Computed values

## diamond (C), +0.75% (111) biaxial strain
AIREBO (force field) results
average volume per atom: 5.7 Å³/atom
experiment: unstrained C (Fd-3m): volume 5.67 Å³/atom (diffraction)

## BiNa2O6Sb (R3, rhombohedral)
MACE-MPA-0 (machine-learned potential) results
bulk modulus B_0: 110 GPa

## RbLiTa2O6 (Amm2), -1% biaxial strain in the (001) plane
PET-MAD-S 1.6 (machine-learned potential) results
E_strained − E_unstrained: 2.792 meV atom⁻¹
⟨σ_∥⟩ (tension positive): -3.545 GPa

## Al2TaRu3 (P4/mmm)
DFT (PBE) results
density: 10.31 g/cm3
mean NN distance: 2.644 Å
cell parameter a: 3.090 Å
c lattice constant: 9.075 Å
average Al-site bond length (8 nearest neighbors): 2.646 Å

## scandium calcium tin oxide Sc2CaSnO6 (R3, rhombohedral)
SevenNet-l3i5 (machine-learned potential) results
average volume per atom: 12.8 Å³/atom

## sodium magnesium antimonide NaMgSb (P4/nmm, tetragonal), lattice parameters set to NaMgBi values
HSE06 hybrid DFT results
calculated E_g (direct): 1.714 eV

## Si7Ge3Sn4 (R3m), +2% biaxial strain in the (10-10) plane
r2SCAN meta-GGA results
N(E) within ~0.4 eV of E_F: 0.115 states/eV per atom

## GeO8Pb2Si (Cmm2, orthorhombic), +1% (010) biaxial strain
DFT (PBEsol) results
maximum distance from Ge to its first-shell neighbors: 2.007 Å
relative change in the (010) interplanar spacing: -0.389 %